Hf₃TaRu₄ [P4/mmm] by r²SCAN => K_0 222 GPa
Mn24Fe5 [Fmm2] by r²SCAN (remark: the magnetic order is undecided) => magnetic moment 0.00 μB per atom
ZrSn₂ [Fddd] by r²SCAN+rVV10 => magnetic moment 0.00 μB per atom
CuMg3O4 [I4/mcm] by HSE06 => theoretical direct band gap 2.61 eV
Na₄MgSi₂Se₆ [C2], neutral vacant Se site by r²SCAN => change in net spin moment caused by a single vacancy 0.00 Bohr magnetons
BaSrO₂ [R-3m], Li in an interstitial position by the study of a defect (r²SCAN, against HSE06's band edges) => defect formation energy E_f (E_F at midgap, most favorable chemical potentials) -0.39 eV, energy to form the interstitial from its elemental reservoir at a mid-gap Fermi level -0.64 eV
CsNaSe [P4/nmm] by HSE06 => theoretical band gap 3.11 eV
Ni₂GaSbO₆ [R3] by r²SCAN => magnetic moment 0.00 μB per atom
Er₂Os [Pnma] by r²SCAN => mean atomic volume 22.9 A^3/atom
LuCuS2 [P3m1], (10-11) surface by r²SCAN (remark: may be polar) => surface energy γ 0.61 J/m2
ZnSiAsP [I212121], (110) surface by r²SCAN => surface energy γ 0.86 J/m2
Y₅In₂O₂ [Imma] by r²SCAN => E_surf for the lowest-energy termination of the most easily formed face 0.81 J/m2, work function of the most stable termination of the lowest-energy surface 2.99 eV
NbAs(11-21) [P-6m2] by r²SCAN => surface energy γ 2.09 J/m2
Ca₄Zr₃V₈TcO₃₂ [Fmm2] by HSEsol => calculated density 4.12 g/cm³, energy above the convex hull of competing phases 45 meV per atom
MgBe₂N₂ [P-3m1] by HSE06 => theoretical direct band gap 6.60 eV
Ag2CuPSe4 [I-4] by r²SCANh => magnetic moment 0.00 μB per atom
CrIr₃(111) [Pm-3m] by r²SCAN => surface energy γ 2.65 J/m2
B4 MgS by HSE06+D3 => mean atomic volume 21.8 A^3/atom [lab value: MgS (Fm-3m): volume = 17.61 Å³/atom (diffraction)]
Ag₂₄NiSb₇O₃₂ [C2] by r²SCAN => shear elastic modulus 21 GPa, Young's modulus (Y) 60 GPa
Ca₂NiAlO₅ [Ima2] by r²SCAN => shear elastic modulus 67 GPa, Young's modulus (Y) 175 GPa
Ba₁₅CrHf₁₆O₄₈ [I4mm] by r²SCAN0 => theoretical band gap 5.37 eV
pyrite-type PtP₂ [Pa-3] by r²SCAN => mean atomic volume 15.6 A^3/atom [lab value: volume = 15.40 Å³/atom (diffraction)]
Heusler MgNi2In [Fm-3m], (211) surface, slab: large by RPBE => chlorine adsorption energy calculated with the RPBE functional -1.75 eV, RPBE E_ad(OH) -1.03 eV, Cl adsorption energy minus OH adsorption energy (RPBE) -0.723 eV
GdCd₂Sn [P4/mmm] by r²SCAN => K_0 63 GPa